NaFeO<sub>2</sub> (space group No. 15)
functional: r2SCAN+U
volume per atom: 10 A^3/atom
lab value: NaFeO2 (Pna21): volume = 13.60 Å³/atom (diffraction)

CePtSi3 (space group I4mm)
functional: r2SCAN
volume per atom: 18 A^3/atom

Ba2MoO4 (space group Immm)
functional: r2SCAN+U
volume per atom: 16 A^3/atom

Rb<sub>3</sub>Nb(O<sub>2</sub>)<sub>4</sub> (space group No. 121)
functional: r2SCAN
volume per atom: 17 A^3/atom

Ag<sub>3</sub>SbS<sub>4</sub> (space group No. 152)
functional: r2SCAN
volume per atom: 23 A^3/atom

CrRhTe (space group F-43m)
functional: PBEsol
volume per atom: 18 A^3/atom

AuUTe (space group No. 62)
functional: r2SCAN
volume per atom: 27 A^3/atom

Y3Al3Cr2O12 (space group Ia-3d)
functional: r2SCAN+U
volume per atom: 11 A^3/atom